We ran r2SCAN on the scandium rhenium oxide Sc$_{5}$Re$_{2}$O$_{12}$ (C2/m, #12) and found that its incompressibility is 172 GPa.
When Al$_{18}$F$_{2}$Mg$_{5}$Na$_{2}$O$_{32}$ (C2/m, #12) is calculated with r2SCAN, the incompressibility is 174 GPa.
We ran r2SCAN on the sodium molybdenum sulfide Na$_{2}$Mo$_{2}$S$_{3}$ (P$\bar{1}$, #2) and found that its incompressibility is 41 GPa.
We ran r2SCAN on ε-Cu3Sn (Cmcm) and found that its incompressibility is 125 GPa. Measurements on Cu3Sn (Pmmn) find a bulk modulus of 113.8 GPa (ultrasonic pulse-echo).
When the Ni-Pt-In-Ga compound Ni$_{2}$PtIn$_{2}$Ga$_{4}$ (P$\bar{3}$m1, #164) is calculated with r2SCAN, the incompressibility is 101 GPa.
We ran r2SCAN+rVV10 on B$_{9}$C$_{2}$N$_{9}$ (Cm, #8) and found that its incompressibility is 146 GPa.
When Cu3Ru4O12 (Im-3) is calculated with r2SCAN+U, the incompressibility is 236 GPa.
We ran r2SCAN+U on FeMg$_{3}$O$_{12}$Si$_{4}$ (Pm, #6) and found that its incompressibility is 260 GPa.
We ran r2SCAN on Cu$_{17}$P$_{9}$Si (I$\bar{4}$m2, #119) and found that its incompressibility is 123 GPa.
We ran r2SCAN on Pt4Ag4Ga (P-3m1) and found that its incompressibility is 148 GPa.
We ran r2SCAN on the Ta-Ru compound Ta$_{6}$Ru$_{7}$ (P$\bar{1}$, #2) and found that its incompressibility is 261 GPa.
When As$_{3}$Ba$_{2}$La$_{5}$S$_{4}$ (R$\bar{3}$m, #166) is calculated with r2SCAN, the incompressibility is 65 GPa.